SrCuGe (space group P63/mmc) by hybrid DFT (HSE06) -> cell volume per atom 24 A^3/atom
NaLiCdO2 (space group C2/m), +2.25% biaxial strain in the (001) plane by DFT-PBEsol -> cell volume per atom 13 A^3/atom
SrCu2Sn2 (space group C2/m), -1% uniaxial strain along [001] by DFT-PBEsol -> cell volume per atom 22 A^3/atom
tetragonal InS (space group #139) by GAM -> cell volume per atom 31 A^3/atom; vs measured: InS (Pnnm): volume = 23.29 Å³/atom (diffraction)